Simulation summary

PBEsol gives trigonal InZnNiSb (P3m1, No. 156) (+1.5% (0001) biaxial strain) a density of states within about 0.2 eV of the Fermi level of 0.402 states/eV per atom, a mean Fermi velocity of 7.549 10⁵ m/s, an energy relative to the unstrained cell of 4.626 meV/atom and a mean in-plane stress, positive in tension of 2.403 GPa.
PBEsol gives α-Ti a density of states within about 0.2 eV of the Fermi level of 1.067 states/eV per atom, a mean Fermi velocity of 2.747 10⁵ m/s, a Drude plasma energy (mean over directions) of 3.929 eV, a Drude plasma energy (in the basal plane) of 3.900 eV, a Drude plasma energy (along c) of 3.989 eV and a resistivity times mean free path, ρλ (mean over directions) of 11.41 10⁻¹⁶ Ω m². Experiment gives it a plasma energy of 2.52 eV (Drude fit by eye to infrared optical constants).
PBEsol predicts that ZrTiSi2 (Pmn21) (-0.8% biaxial strain in the (001) plane) has a density of states within about 0.2 eV of the Fermi level of 0.304 states/eV per atom.
r²SCAN+rVV10 gives MgPt (P213) a density of states within about 0.2 eV of the Fermi level of 0.384 states/eV per atom.
PBE predicts that FeB-type HfSi (+1.5% (001) biaxial strain) has a density of states within about 0.2 eV of the Fermi level of 0.224 states/eV per atom.
PBEsol gives hcp Hf (P6_3/mmc, No. 194) a density of states within about 0.2 eV of the Fermi level of 0.795 states/eV per atom.
r2SCAN predicts that Cd3B2Ge3C2 (P-6m2) has a density of states within about 0.2 eV of the Fermi level of 0.322 states/eV per atom.
SCAN predicts that orthorhombic Al4NiCoRu2 (Cmmm, No. 65) ((001) in-plane biaxial strain of -3%, no out-of-plane cell relaxation) has a density of states within about 0.2 eV of the Fermi level of 0.419 states/eV per atom.
PBE predicts that Zr2NbGe6 (C222) has a density of states within about 0.2 eV of the Fermi level of 0.316 states/eV per atom.
PBEsol gives Pd3Au3Sn2 (Amm2) a density of states within about 0.2 eV of the Fermi level of 0.457 states/eV per atom.
r2SCAN predicts that ZrMoN2 (P-6m2) (+3% biaxial strain in the (0001) plane) has a density of states within about 0.2 eV of the Fermi level of 0.210 states/eV per atom and a mean Fermi velocity of 2.328 10⁵ m/s.
PBE predicts that SnNiTe2 (R-3m) has a density of states within about 0.2 eV of the Fermi level of 0.646 states/eV per atom and a mean Fermi velocity of 7.273 10⁵ m/s.
SCAN gives tetragonal Ir2GeSi (P4/mmm, No. 123) a density of states within about 0.2 eV of the Fermi level of 0.432 states/eV per atom and a mean Fermi velocity of 6.563 10⁵ m/s.
PBE predicts that rhombohedral AlGaNP (R3m, No. 160) has a density of states within about 0.2 eV of the Fermi level of 0.157 states/eV per atom and a mean Fermi velocity of 4.753 10⁵ m/s.
r2SCAN predicts that monoclinic Sn3InAu (Cc, No. 9) (+0.5% (100) biaxial strain) has a density of states within about 0.2 eV of the Fermi level of 0.412 states/eV per atom.
r²SCAN+rVV10 predicts that trigonal Ga2S2Se (P-3m1, No. 164) has a density of states within about 0.2 eV of the Fermi level of 0.317 states/eV per atom.